PBE0 gives triclinic AsCsF7Sb (P1, #1) a computed band-gap energy of 6.63 eV.
an optimally tuned hybrid with spin-orbit coupling gives cubic Bi12O20Sn (I23, #197) a computed band-gap energy of 3.41 eV. Experiment gives it a band gap of 2.86 eV (powder, 295 K, diffuse reflectance).
hybrid DFT (HSE06) predicts that YScSe3 (Cmcm) has a computed band-gap energy of 0.87 eV.
hybrid DFT (HSE06) predicts that monoclinic As4CuInSi4 (P2/c, #13) has a computed band-gap energy of 0.00 eV.
hybrid DFT (HSE06) gives cubic Ac2GaLuO6 (Fm-3m, #225) a computed band-gap energy of 4.72 eV.
GW (G0W0@r²SCAN) gives NaAlSe2 (I-42d) a computed band-gap energy of 4.56 eV.
hybrid DFT (HSE06) predicts that monoclinic PSY (P21/m, #11) has a computed band-gap energy of 0.00 eV.
hybrid DFT (HSE06) predicts that cubic Cl6SnTl2 (Fm-3m, #225) has a computed band-gap energy of 3.47 eV.
hybrid DFT (HSE06) predicts that HgCl·H2O (C2) has a computed band-gap energy of 4.03 eV.
r²SCAN+rVV10 predicts that rhombohedral As2InRb3 (R-3m, #166) has a computed band-gap energy of 1.03 eV.
hybrid DFT (HSE06) predicts that orthorhombic BaO2Pt (Cmcm, #63) has a computed band-gap energy of 3.56 eV.
hybrid DFT (HSE06) gives Ca2AlVO6 (R-3) a computed band-gap energy of 2.93 eV.
hybrid DFT (HSE06) predicts that trigonal Br2ClInTl2 (P-3m1, #164) has a computed band-gap energy of 2.03 eV.
DD-RSH-CAM with spin-orbit coupling gives ilmenite-type GeO3Zn (R-3, #148) a computed band-gap energy of 5.86 eV.
DFT (PBE) predicts that cubic CaMoPt (F-43m, #216) has a computed band-gap energy of 0.00 eV.
hybrid DFT (HSE06) gives triclinic Al3F13In2K2 (P-1, #2) a computed band-gap energy of 3.01 eV.